[MS-PBEl] VMoSiGe3 (space group Cm): theoretical band-gap energy = 0.00 eV
[HSE] trigonal Al2Au2CaSr (space group P-3m1): theoretical band-gap energy = 0.00 eV
[r²SCAN] tetragonal Ir4Sc3Ti (space group P4/mmm): theoretical band-gap energy = 0.00 eV
[mTASK] monoclinic Sb3ScSe2Te4 (space group Pm): theoretical band-gap energy = 1.17 eV
[HISS] Lu2S3 (space group Fddd): theoretical band-gap energy = 2.91 eV [experiment: Lu2S3 (R-3c): band gap 3.44 eV (295 K, optical absorption edge)]
[r2SCAN+rVV10] tetragonal Al2Co3W (space group P4/mmm), +0.75% biaxial strain in the (001) plane: theoretical band-gap energy = 0.00 eV
[DD-RSH-CAM] monoclinic Cl4HgPb2 (space group C2/m), on the lattice of HgPb2Br4: theoretical band-gap energy = 3.65 eV
[GW (G0W0@HSE06)] orthorhombic ordered Sn0.5Si0.5O2 (space group Cmmm), at 10 GPa: theoretical band-gap energy = 5.68 eV